Benchmark for K4BeAs2 (R-3m)

Lattice constant c: calculated: PBEsol 25.74 Å; r2SCAN 25.87 Å | experiment: 25.8 Å (structure determination)
Volume: calculated: PET-MAD-S 1.6+D3(BJ) (machine-learned potential) 33 Å³/atom; SevenNet-l3i5 (machine-learned potential) 35.6 Å³/atom; LDA 31.47 Å³/atom; PET-OMat-S (machine-learned potential) 35.14 Å³/atom; PBE 35.09 Å³/atom; HSE06 34.49 Å³/atom; PBEsol 33.57 Å³/atom; HSE06+D3 31.91 Å³/atom; r2SCAN+rVV10 33.65 Å³/atom; r2SCAN 34.33 Å³/atom | experiment: 34.33 Å³/atom (diffraction)
Lattice constant a: calculated: r2SCAN 5.674 Å; PBEsol 5.623 Å | experiment: 5.681 Å; 5.681 Å (diffraction)